DFT results

* La3Ag2Ga (P4/mmm): DFT-r2SCAN interband ε2 (3 eV) 9.3, interband ε2 (5 eV) 6.2
* NiAl12 (Im-3): DFT-r2SCAN mean Bader charge (Ni) -1.99 e, mean Bader charge (Al) 0.17 e
* PdCu2Ag (Cmmm): DFT-r2SCAN elastic constant (C11) 220 GPa, elastic constant (C12) 142 GPa, elastic constant (C13) 100 GPa, elastic constant (C22) 161 GPa, elastic constant (C23) 143 GPa, elastic constant (C33) 209 GPa
* W6AlSi (Pm-3): DFT-r2SCAN mean Bader basin volume (W) 16.8 Å³, mean Bader basin volume (Al) 5.6 Å³, mean Bader basin volume (Si) 14.2 Å³
* monoclinic C3 P1 Sc6 (No. 11): DFT-r2SCAN electrons per atom (filled shells, Sc 3d) 1.8, electrons per atom (filled shells, C 2p) 3.5, band centre from the Fermi level (filled shells, C 2p) -2.51 eV, electrons per atom (filled shells, P 3p) 4.1, band centre from the Fermi level (filled shells, P 3p) -3.52 eV
* orthorhombic Cu1 Fe1 Ge2 Mn1 (No. 51): DFT-r2SCAN electrons per atom (filled shells, Mn 3d) 5.8, band centre from the Fermi level (filled shells, Mn 3d) -2.60 eV, electrons per atom (filled shells, Fe 3d) 6.9, band centre from the Fermi level (filled shells, Fe 3d) -2.74 eV, electrons per atom (filled shells, Cu 3d) 9.7, band centre from the Fermi level (filled shells, Cu 3d) -3.37 eV
* TiTaMoRu (P4mm): DFT-r2SCAN reflectance (450 nm) 55 %, reflectance (550 nm) 59 %, reflectance (633 nm) 62 %, reflectance (650 nm) 61 %
* Cs2LiFeBr6 (Fm-3m): r2SCAN+U+rVV10 volume 29.9 Å³/atom
* hexagonal Pd2 Y1 Zn1 (No. 194): DFT-r2SCAN (remark: metallic, and in good metals electrons carry most of the heat) bulk over shear modulus 2.87, longitudinal sound speed 4.46 km/s, transverse sound speed 2.17 km/s, mean sound speed 2.44 km/s, Debye temperature 275 K, minimum lattice thermal conductivity 0.70 W/(m K)
* rhombohedral P1 Pd6 Sn1 Sr2 (No. 166): DFT-r2SCAN electrons per atom (filled shells, Pd 4d) 9.4, band centre from the Fermi level (filled shells, Pd 4d) -3.00 eV, electrons per atom (filled shells, Sn 5s) 1.4, band centre from the Fermi level (filled shells, Sn 5s) -8.32 eV, electrons per atom (filled shells, Sn 5p) 3.1, band centre from the Fermi level (filled shells, Sn 5p) -2.99 eV
* YNiSb (P63/mmc): DFT-r2SCAN states at Fermi level with spin-orbit coupling 0.42 per eV per atom
* orthorhombic Ga2 Ge1 Se4 (No. 66): DFT-r2SCAN density 5.18 g/cm³
* anticotunnite magnesium silicide: DFT-r2SCAN mean Bader basin volume (Mg) 6.9 Å³, mean Bader basin volume (Si) 44.8 Å³
* hexagonal Al1 C3 Hf2 Ta2 (No. 194): DFT-r2SCAN interband ε2 (0.5 eV) 17, interband ε2 (0.75 eV) 14, interband ε2 (1 eV) 16, interband ε2 (1.25 eV) 17, interband ε2 (1.5 eV) 27, interband ε2 (2 eV) 22
* tetragonal Al1 La2 Pd3 Sn4 (No. 115): DFT-r2SCAN nearest neighbours (Pd–Sn) 2.62 Å, nearest neighbours (Al–Sn) 2.74 Å, nearest neighbours (La–Pd) 3.40 Å
* monoclinic Dy2(SO3)2(SO4)·2H2O (No. 15): DFT-r2SCAN volume 11.7 Å³/atom; vs experiment: volume 11.86 Å³/atom (296 K, diffraction)
* triclinic Cl8 Cs1 H2 Pu1 (No. 2): r2SCAN+rVV10 sizes of spin moments (with spin-orbit coupling, Pu) 2.94 μB
* Tl6MnCl8 (Fm-3m): r2SCAN+U+rVV10 effective density of valence states at 300 K 2e+19 per cm³, distance to the next valence band of its spin 0.00 eV, distance to the valence top of the other spin 0.15 eV
* ZrGeSb (P4/nmm), 121Sb Mössbauer spectrum: DFT-r2SCAN isomer shift against InSb (Sb) 0.34 mm/s, quadrupole coupling (Sb) -3.01 mm/s, field gradient Vzz (Sb) 6.86 ×10²¹ V/m², field gradient's asymmetry (Sb) 0.00
* Mg4Au2Ge (R-3m): DFT-r2SCAN unscreened plasma energy of free electrons 5.55 eV, least unscreened plasma energy over polarisations 5.27 eV, lowest plasmon 11.27 eV, plasmonic quality −ε1/ε2 at 633 nm 0.44, sunlight absorbed by an opaque piece 27 %, daylight through a 10 nm film 16 %
* orthorhombic Ag1 Au4 Cu2 (No. 55): DFT-r2SCAN permittivity at 633 nm (ε1) -10, permittivity at 633 nm (ε2) 9.5
* trigonal Cs1 Li1 O4 Se1 (No. 159): DFT-r2SCAN mean Bader charge (Cs) 0.90 e, mean Bader charge (Li) 0.91 e, mean Bader charge (Se) 2.99 e, mean Bader charge (O) -1.20 e
* Ba4Ag6F19 (I23): DFT-r2SCAN states at the Fermi level per eV per atom of its element (Ag 4d) 0.68, states at the Fermi level per eV per atom of its element (Ba 5d) 0.014, states at the Fermi level per eV per atom of its element (F 2p) 0.13
* monoclinic Cu4 Ga2 La3 (No. 12): DFT-r2SCAN mean Bader basin volume (La) 24.4 Å³, mean Bader basin volume (Cu) 18.0 Å³, mean Bader basin volume (Ga) 21.4 Å³